Computed values

When HfH2S2 (C2/m) is calculated with BEEF-vdW, the mean atomic volume is 20.6 A^3/atom.
When Ni2AuSn4 (C2/m) is calculated with PBEsol, the mean atomic volume is 19.4 A^3/atom.
When monoclinic Co3NiCu10 (C2, no. 5) is calculated with EAM (force field), the mean atomic volume is 11.6 A^3/atom.
When cubic CdTaCu4 (F-43m, no. 216) is calculated with PBEsol, the mean atomic volume is 13.5 A^3/atom.
When Ga4AsP2Bi (P-42m) is calculated with r2SCAN, the mean atomic volume is 23.4 A^3/atom.
When trigonal InZnVF6 (P312, no. 149) is calculated with PET-OMat-S (machine-learned potential), the mean atomic volume is 17.2 A^3/atom.
When trigonal ScAl2B3N6 (P31m, no. 157) is calculated with MACE-MPA-0 (machine-learned potential), the mean atomic volume is 8.8 A^3/atom.
When hexagonal Nb4BC7 (P-6m2, no. 187) is calculated with HSE06, the mean atomic volume is 8.9 A^3/atom.
When Ti2Mo5 (R-3m) is calculated with PET-MAD-S 1.6 (machine-learned potential), the mean atomic volume is 15.8 A^3/atom.
We ran r2SCAN+rVV10 on trigonal Mn2NiO8 (P-3, no. 147) and found that its mean atomic volume is 12.8 A^3/atom.
We ran N12 on cubic Ca2PdO4 (Fd-3m, no. 227) and found that its mean atomic volume is 14.0 A^3/atom.
When tetragonal Ti5RhPd4 (P4/mmm, no. 123) is calculated with PBEsol, the mean atomic volume is 14.9 A^3/atom.
We ran SevenNet-l3i5 (machine-learned potential) on monoclinic Ir2CoGe4 (C2/m, no. 12) and found that its mean atomic volume is 16.5 A^3/atom.
We ran HSE06 on MgPd2Zn (Immm) and found that its mean atomic volume is 14.9 A^3/atom.
We ran r2SCAN+D3(BJ)-ATM+SOC on 1T-platinum disulfide (P-3m1, no. 164) and found that its mean atomic volume is 19.0 A^3/atom. As measured, it has a volume of 18.26 Å³/atom (diffraction).
We ran r2SCAN on anticotunnite cesium sulfide and found that its mean atomic volume is 40.7 A^3/atom. When it is measured, the volume is 39.93 Å³/atom (diffraction).